Simulation summary

At the r²SCAN+rVV10 level, cotunnite-type PbBr2 in Pnma shows a formation energy per atom of -1.05 eV atom⁻¹. Measurements on PbBr2 (Pnma) find a formation enthalpy of -278.7 kJ/mol (standard enthalpy quoted from a thermochemical table).
At the optB88-vdW level, AuCu3-type LuPt<sub>3</sub> shows a magnetic moment per atom of 0.00 μB per atom.
According to PBE0, alpha-As2Te3 in C2/m has a volume of 30.5 A^3/atom. In the lab, it shows a volume of 28.45 Å³/atom (diffraction).
According to LAK, GeLi<sub>2</sub>Zn in F-43m has a volume of 14.5 A^3/atom. In the lab, it shows a volume of 14.28 Å³/atom (diffraction).
According to r²SCAN+D3, potassium hydroxide in P2<sub>1</sub>/c has a volume of 13.2 A^3/atom. Experiment gives KOH (P21/c) a volume of 14.04 Å³/atom (diffraction).
At the RPBE level, uranium disilicide in I4<sub>1</sub>/amd shows a lattice constant a of 3.938 Å and a lattice parameter c of 14.298 Å. In the lab, it shows a = 3.98 Å (X-ray diffraction).
At the CAM-B3LYP level, monazite-type strontium selenate (r²SCAN-relaxed geometry) shows a computed energy band gap of 9.16 eV.
According to r²SCAN0, AlNi<sub>2</sub>Ti in Fm-3m has a magnetic moment per atom of 0.36 μB per atom.